First-principles data

WSeTe, two-dimensional crystal by HSE06@PBE (remark: doubtful) -> VBM depth below vacuum 5.40 eV
ordered Mg0.25Zn0.75O [R3m], -1% [1-100] uniaxial strain by DFT (PBEsol) (remark: doubtful: the differences between the cells may be largely numerical noise or rounding) -> conduction-band effective mass 0.18 m₀
8H-ZnS [P63mc], at 6 GPa by DFT-LDA -> conduction-band effective mass 0.18 m₀ [expt.: ZnS (phase not stated) at ambient pressure: electron mass 0.28 m_e (300 K)]
In6TeS2Se3, sheet by DFT-LDA -> conduction band minimum below the vacuum level 4.72 eV
ZrSn2HfO8 [I-4] by rSCAN -> calculated E_g^dir 3.624 eV
Mg4SnSe4Te [R3m] by DFT (PBEsol) -> conduction-band effective mass 0.25 m₀
GdHf2Al2 [P42/mnm] by PBE+U -> formation enthalpy -0.25 eV per atom
δ-VN by DFT (PBEsol) -> density of states within about 0.2 eV of the Fermi energy 0.832 states/eV per atom, average Fermi velocity 4.450 10⁵ m/s, total energy with respect to the WC structure type 210.6 meV per atom
BiSbSeTe2 [Imm2], +2.25% [100] uniaxial strain by DFT (PBE) -> density of states within about 0.2 eV of the Fermi energy 0.637 states/eV per atom, E(ε) − E(0) 0.508 meV per atom, applied uniaxial stress (σ > 0 for tension) 0.363 GPa
diamond-cubic Ge by PET-MAD-S 1.6 (machine-learned potential) -> Vickers hardness H_V from an empirical formula 5.427 GPa, aggregate compressional wave velocity V_P 4.538 km/s, transverse sound velocity v_t of the polycrystalline aggregate 2.618 km/s, Debye temperature derived from elastic moduli 304.3 K [expt.: microindentation hardness 7.644 GPa, longitudinal speed of sound 5.18 km/s (293 K), transverse speed of sound 3.207 km/s (cubic, 0 K), Debye temperature 378 K (diamond, 0 K)]
h-BN, -1.2% isotropic strain within the (0001) plane by DFT-LDA (remark: doubtful) -> m_h* (harmonic average over directions) 0.885 m₀
FeBiSb [P21/c] by DFT (PBE) -> formation enthalpy 0.12 eV per atom
ordered Sc0.5In0.5N [P4/mmm] by LAK -> lowest ω_opt(Γ) (< 0 if imaginary) 133.9 cm⁻¹
NbMo3S8 [Imm2], +2.4% isotropic strain within the (010) plane by PBE+D3(BJ) -> E(ε) − E(0) 16.17 meV per atom, average in-plane stress (σ_xx + σ_yy)/2 (tensile > 0) 5.897 GPa
AlAs [Pa-3] by DFT (PBEsol) -> cell length a 6.950 angstrom, crystallographic density D_x 4.032 g/cc, average nearest-neighbor distance 2.429 angstrom, minimum Al–neighbor distance d_min 2.429 angstrom [expt.: AlAs (zincblende, F-43m): density 3.7 g/cm³ (298 K)]
orthorhombic SiSe2, +1.5% isotropic strain within the (001) plane by DFT-LDA (remark: doubtful: it relaxed to a cell whose proportions differ from the given one's by over 8%) -> calculated E_g^dir 1.474 eV
AgAuO [Cmme], under an applied pressure of 2.5 GPa by DFT (PBEsol) -> cell length a 6.293 angstrom, b 7.702 angstrom, c lattice constant 4.086 angstrom, crystallographic density D_x 10.76 g/cc, average nearest-neighbor distance 2.026 angstrom, mean Au-site bond distance (CN = 2) 1.992 angstrom
Ta2O5 [Cmmm], +1.6% [100] uniaxial strain by r2SCAN meta-GGA -> d_max from O to its first coordination shell 2.190 angstrom, ⟨ε_⊥⟩ -0.446 %
InGaAl2O6 [R3] by r2SCAN meta-GGA -> mean atomic volume 9.8 Å³ per atom
NiAs-type ZrTe [P63/mmc] by DFT-LDA -> density of states within about 0.2 eV of the Fermi energy 0.373 states/eV per atom
Co3In2Te2 [R-3m] by PET-OMat-S (machine-learned potential) -> second-order elastic constant C44 49.33 GPa, ν_H 0.264, aggregate compressional wave velocity V_P 3.894 km/s, transverse sound velocity v_t of the polycrystalline aggregate 2.205 km/s, Debye temperature derived from elastic moduli 272.8 K
Na4Cr3FeO8 [C2] by PBE+U -> cell length a 11.34 angstrom, b 6.072 angstrom, c lattice constant 5.269 angstrom, interaxial angle β in the conventional cell 108.0 °
CuCo3 [P-6m2], shear strain of +3.38% between the [1-100] and [0001] directions by DFT (PBE) -> magnetization M 1.25 μB/atom
ScNiP [F-43m] by WC -> bulk modulus B_0 142 GPa
Pd2Ni2SiGe3 [Pm], -1.5% isotropic strain within the (001) plane by PET-OMat-S (machine-learned potential) -> mean atomic volume 14.7 Å³ per atom
ordered TlCl0.8I0.2 [P4/mmm] by DFT (PBE) -> m_h* (harmonic average over directions) 0.775 m₀
Ba2AgAuSb2 [P-6m2] by DFT (PBE) (remark: doubtful: it includes the strain energy of another functional's geometry) -> formation enthalpy -0.83 eV per atom
KO3Cl [R3m] by HSE06@PBE -> calculated E_g^dir 6.869 eV [expt.: KO3Cl (P21/m): band gap 8.0 eV (reflection and photoemission yield spectra)]
GaAlO3 [R3c] by DFT-LDA -> conduction-band effective mass 0.35 m₀
Cd7S3Se2Te2 [Imm2] by Stillinger-Weber (force field) -> mean atomic volume 28.0 Å³ per atom
tetragonal SrTiO3, -3% isotropic strain within the (001) plane by rigid-ion Morse (force field) (remark: doubtful; without LO-TO splitting) -> highest optical phonon frequency at Γ 757 cm⁻¹ [expt.: unstrained SrTiO3 (cubic perovskite, Pm-3m): highest zone-centre phonon 546.1 cm⁻¹ (single crystal, 300 K, FTIR reflectivity)]
Ba2TiTaO6 [P4/mmm] by DFT (PBE) -> density of states within about 0.2 eV of the Fermi energy 0.212 states/eV per atom